BaSi2 (space group P4332) / PET-OMAD-S (machine-learned potential) (remark: without LO-TO splitting) / highest zone-center phonon frequency: 360 cm⁻¹ [experiment: BaSi2 (orthorhombic, Pnma): highest zone-centre phonon = 486 cm⁻¹ (film, Raman microscopy)]
Be4Si3CN8 (space group C2), -2.4% axial strain in the [001] direction / r2SCAN meta-GGA (remark: without LO-TO splitting) / highest zone-center phonon frequency: 1073 cm⁻¹
Cs5AgO2Te (space group P4/mmm) / r2SCAN meta-GGA (remark: without LO-TO splitting) / highest zone-center phonon frequency: 508 cm⁻¹
Au2In2BiSb (space group P-4m2), +3% biaxial strain parallel to (001) / DFT (PBEsol) (remark: without LO-TO splitting) / highest zone-center phonon frequency: 132 cm⁻¹
rock-salt YN (space group Fm-3m) / DFT (PBEsol) (remark: without LO-TO splitting) / highest zone-center phonon frequency: 183 cm⁻¹
Sn2CP4 (space group Aea2) / PET-OMat-S (machine-learned potential) (remark: without LO-TO splitting) / highest zone-center phonon frequency: 1283 cm⁻¹
Ba2H3Br (space group P-3m1) / DFT (PBEsol) (remark: without LO-TO splitting) / highest zone-center phonon frequency: 898 cm⁻¹
BaIrSiO6 (space group P312), +1% uniaxial strain along [11-20] / SevenNet-l3i5 (machine-learned potential) (remark: without LO-TO splitting) / highest zone-center phonon frequency: 696 cm⁻¹
ordered ZnS0.25Se0.5Te0.25 (space group I-42m) / r2SCAN meta-GGA (remark: without LO-TO splitting) / highest zone-center phonon frequency: 292 cm⁻¹
ordered Sr0.2Ca0.8O (space group C2/m), -1.6% biaxial strain parallel to (001) / DFT (PBEsol) (remark: without LO-TO splitting) / highest zone-center phonon frequency: 472 cm⁻¹
tantalum diselenide (space group P-6m2), -3% biaxial strain parallel to (0001) / r2SCAN+D3(BJ) (remark: without LO-TO splitting) / highest zone-center phonon frequency: 286 cm⁻¹
LaHgO6I (space group P312) / MACE-MPA-0 (machine-learned potential) (remark: without LO-TO splitting) / highest zone-center phonon frequency: 647 cm⁻¹
ordered Sr2Si0.5Ge0.5O4 (space group F222), under +0.75% shear between [100] and [001] / HSE06 hybrid DFT (remark: without LO-TO splitting) / highest zone-center phonon frequency: 889 cm⁻¹
MgLa2Al (space group Fm-3m) / DFT (PBEsol) (remark: without LO-TO splitting) / highest zone-center phonon frequency: 205 cm⁻¹
Li2YBiTe4 (space group P2/m) / r2SCAN meta-GGA (remark: without LO-TO splitting) / highest zone-center phonon frequency: 206 cm⁻¹
Mg3RhGa2 (space group Immm), +1% uniaxial strain along [100] / HSE06 hybrid DFT (remark: doubtful: it relaxed to a cell whose proportions differ from the given one's by over 8%; without LO-TO splitting) / highest zone-center phonon frequency: 289 cm⁻¹
HfV5 (space group Cmmm) / PET-OMat-S (machine-learned potential) (remark: without LO-TO splitting) / highest zone-center phonon frequency: 262 cm⁻¹
ZrWSi (space group Pnma) / r2SCAN meta-GGA (remark: without LO-TO splitting) / highest zone-center phonon frequency: 400 cm⁻¹
CrB-type niobium monoboride, +4.5% biaxial strain parallel to (010) / HSE06 hybrid DFT (remark: without LO-TO splitting) / highest zone-center phonon frequency: 538 cm⁻¹
K2HgF5 (space group P4/mmm) / HSE06 hybrid DFT (remark: without LO-TO splitting) / highest zone-center phonon frequency: 460 cm⁻¹
SrSe3 (space group Pc) / PET-OMAD-S (machine-learned potential) (remark: without LO-TO splitting) / highest zone-center phonon frequency: 251 cm⁻¹
rock-salt hafnium nitride, under +5.4% shear between [110] and [001] / r2SCAN meta-GGA (remark: without LO-TO splitting) / highest zone-center phonon frequency: 498 cm⁻¹
CuCdAlTe3 (space group Cm) / MACE-MPA-0 (machine-learned potential) (remark: without LO-TO splitting) / highest zone-center phonon frequency: 295 cm⁻¹
AgCuCdSnTe4 (space group I-4), cell parameters taken from AgCuZnSnTe4 / r2SCAN meta-GGA (remark: without LO-TO splitting) / highest zone-center phonon frequency: 197 cm⁻¹
scandium monotelluride (space group P6_3/mmc), under biaxial strain of +1.6% in the (0001) plane, other dimensions fixed / HSE06 hybrid DFT (remark: without LO-TO splitting) / highest zone-center phonon frequency: 212 cm⁻¹
K2LaBiS4 (space group P2/m) / SevenNet-l3i5 (machine-learned potential) (remark: without LO-TO splitting) / highest zone-center phonon frequency: 245 cm⁻¹
WZ indium phosphide, ε = -2.4% along [11-20], all other strain components zero / MACE-MPA-0 (machine-learned potential) (remark: without LO-TO splitting) / highest zone-center phonon frequency: 325 cm⁻¹ [experiment: unstrained InP (zinc blende, F-43m): highest zone-centre phonon = 305 cm⁻¹ (single crystal, 300 K, Raman scattering)]
ordered Al0.6Ga0.4Sb0.4As0.6 (space group Cm), +1% biaxial strain parallel to (001) / PET-OMAD-S (machine-learned potential) (remark: without LO-TO splitting) / highest zone-center phonon frequency: 339 cm⁻¹
ordered In0.8Ga0.2As0.2Sb0.8 (space group Imm2), -2.4% biaxial strain parallel to (001) / PET-OMat-S (machine-learned potential) (remark: without LO-TO splitting) / highest zone-center phonon frequency: 205 cm⁻¹
Ag2CuSiSSe3 (space group Cm) / DFT (PBEsol) (remark: without LO-TO splitting) / highest zone-center phonon frequency: 452 cm⁻¹
LiCaScF6 (space group P-6) / HSE06 hybrid DFT (remark: without LO-TO splitting) / highest zone-center phonon frequency: 464 cm⁻¹
MgZn3S2Te2 (space group Pm) / PET-OMAD-S (machine-learned potential) (remark: without LO-TO splitting) / highest zone-center phonon frequency: 367 cm⁻¹